According to sX-LDA, RuO<sub>4</sub> [I-42m, #121] has a calculated band gap of 3.3 eV.
At the r²SCAN level, Hf<sub>2</sub>W<sub>3</sub>Ni [C2, #5] (under 8 GPa) shows a volume of 16 Å³ per atom.
At the rev-vdW-DF2 level, Cu<sub>2</sub>VSeS<sub>3</sub> [Cm, #8] shows a reflectance at 589 nm of 29.83 %, a refractive index at 589 nm of 2.846, an extinction coefficient at 589 nm of 1.197, a refractive index at 193 nm of 1.919 and an extinction coefficient at 193 nm of 1.154.
According to PBEsol, Co<sub>2</sub>Ag<sub>3</sub>Ir<sub>3</sub> [Amm2, #38] (with the lattice vectors of Co<sub>2</sub>Ag<sub>3</sub>Cu<sub>3</sub>) has a net magnetic moment of 0.4 μB per atom.
According to SCAN, Tl<sub>5</sub>AuO<sub>2</sub>Se [P4/mmm, #123] (remark: doubtful: it includes the strain energy of another functional's geometry) has a formation energy of -0.3 eV per atom.
At the HSE06 level, FeGaO<sub>3</sub> [P6<sub>3</sub>/mmc, #194] (+−+− spin arrangement) shows a largest spin moment on one atom of 4.257 μB and an energy relative to the parallel start of -0.297 meV per Fe atom. Experiment gives FeGaO3 (Pc2_1n, Pna21) an ordered moment of 3.9 μB (for Fe, Fe1 site).
According to MS-PBEl, Mg<sub>2</sub>CuAl [P6<sub>3</sub>/mmc, #194] has a volume of 18 Å³ per atom.
According to PBEsol+D3, LiLa2AuO2Se2 [P-4m2] has a volume of 18 Å³ per atom.
At the SevenNet-l3i5 (machine-learned potential) level, B<sub>5</sub>SbAs<sub>4</sub> [R3m, #160] (remark: without LO-TO splitting) shows a highest zone-center phonon frequency of 656 cm⁻¹.
At the PBEsol level, Cd<sub>2</sub>InSbO<sub>6</sub> [R3, #146] (+0.75% strain applied along the [0001] axis) shows a hole mass (harmonic mean over directions) of 2.170 m_e, an energy relative to the unstrained cell of 0.223 meV/atom and a uniaxial stress, positive in tension of 0.977 GPa.
According to r²SCAN, K2LiAg3V2O8 [P-4] (+1% biaxial strain in the (001) plane) has a hole mass (harmonic mean over directions) of 1.638 m_e, an energy relative to the unstrained cell of 0.521 meV/atom and a mean in-plane stress, positive in tension of 0.646 GPa.
According to r²SCAN, HfZr<sub>2</sub>O [C2, #5] (under 3 GPa) has a density of states within about 0.2 eV of the Fermi level of 0.569 states/eV per atom.
At the LDA level, FePd<sub>2</sub>Cu [I4/mmm, #139] (parallel spins) shows a net magnetic moment of 0.9 μB per atom.
According to r²SCAN+D3(BJ), C<sub>8</sub>H<sub>18</sub>N<sub>2</sub>O<sub>4</sub> [C2/m, #12] has a lattice constant a of 13.35 Å, a lattice constant b of 6.847 Å, a lattice constant c of 5.717 Å, a density of 1.342 g/cm³, a mean distance to the nearest neighbour of 1.118 Å and a β of the conventional cell of 102.3 °. As measured, it has a = 13.17, b = 7.182, c = 5.798 Å (single crystal, 298 K, single-crystal X-ray diffraction, on the paper's own axes).
According to r²SCAN, Cu6InSn [P-6m2] has a formation energy of 0.0 eV per atom.
At the vdW-DF-C09 level, Bi<sub>2</sub>CN<sub>2</sub>O<sub>2</sub> [P-3m1, #164] shows a mean electron effective mass of 0.66 electron masses.
At the BEEF-vdW level, YSc2Hf3N6 [C2/m] shows a density of states within about 0.4 eV of the Fermi level of 0.244 states/eV per atom.
At the r²SCAN+rVV10 level, FePb<sub>2</sub>C<sub>6</sub>P<sub>6</sub> [P-3, #147] (remark: doubtful) shows a hole mass (harmonic mean over directions) of 0.792 m_e.
At the r²SCAN level, NiAg<sub>2</sub>Cu<sub>2</sub>Al<sub>5</sub> [Cm, #8] shows a volume of 15 Å³ per atom.
At the HSE06+D3(BJ) level, C<sub>8</sub>H<sub>6</sub>Br<sub>4</sub> [P-1, #2] (remark: doubtful: it includes the strain energy of another functional's geometry) shows a formation energy of -0.1 eV per atom.
According to WC, HfZr2GeS8 [C222] (remark: doubtful: the gap is so narrow that the bands may be inverted) has a hole mass (harmonic mean over directions) of 0.563 m_e.
According to DD-RSH-CAM, C4H12Cl2CoN20 [P4nc] (at 8 GPa) has a calculated band gap of 5.9 eV.
According to B1WC, Al<sub>3</sub>B<sub>2</sub>Sb<sub>5</sub> [I-4m2, #119] has a calculated smallest direct gap of 0.930 eV.
According to HSE06, UCu<sub>2</sub>Si<sub>2</sub> [P4/nmm, #129] has a density of states within about 0.2 eV of the Fermi level of 0.242 states/eV per atom, a spin polarisation near the Fermi level of 35.65 % and a largest spin moment on one atom of 2.011 μB. In the lab, UCu2Si2 (I4/mmm) shows an ordered moment of 2 μB (for U, neutron powder diffraction).